Simulation summary

r2SCAN meta-GGA gives AgC4N3 (silver tricyanomethanide) in Cmcm, #63 a low-frequency dielectric constant of 3.6.
r2SCAN meta-GGA predicts that CaZrSe2 in R-3m has an α_sol (flat surface) of 49 %, a negative of the ratio of the real to the imaginary part of the permittivity at 633 nm of 0.19, a reflectance (633 nm) of 50 % and a visible light transmittance of a 10 nm thick film of 51 %.
r2SCAN meta-GGA gives Hg3SnF6 in Pbca, #61 (spin-restricted) a density of 6.82 g/cm^3 and an atomization energy per atom of 2.89 eV/atom.
GGA-PBEsol predicts that MgPt4AlSi in P4/mmm has a computed band gap of 0.00 eV.
r2SCAN meta-GGA gives Y2(CN2)3 (yttrium carbodiimide) in C2/m, #12 a density of 3.53 g/cm^3, a ΔE vs. competing phases of -217 meV/atom and an atomization energy per atom of 6.37 eV/atom.
r2SCAN meta-GGA predicts that Sc3B4S in R-3m, #166 has a cell volume per atom of 11.8 Å^3/atom.
rev-vdW-DF2 gives Bi8Te3 in R-3m a formation energy of -0.10 eV/atom.
r2SCAN meta-GGA predicts that In2GeF6 in P-3m1, #164 has a net magnetic moment μ of 0.00 μB per atom.
r2SCAN meta-GGA gives LaYSi2 in Cmcm, #63 a cell volume per atom of 23.9 Å^3/atom.
As measured, Ca3WO6 (P21/c) has a highest zone-centre phonon of 811 cm⁻¹ (powder, Raman). r2SCAN meta-GGA predicts that Ca3WO6 in P21/c (remark: without LO-TO splitting) has an ω_max(Γ) of 812 1/cm.
r²SCAN+rVV10 predicts that BaSn2Ge4 in Cmcm, #63 has a cell volume per atom of 25.3 Å^3/atom.
r²SCAN+rVV10 predicts that KNaSe2S in P21, #4 has a net magnetic moment μ of 0.00 μB per atom.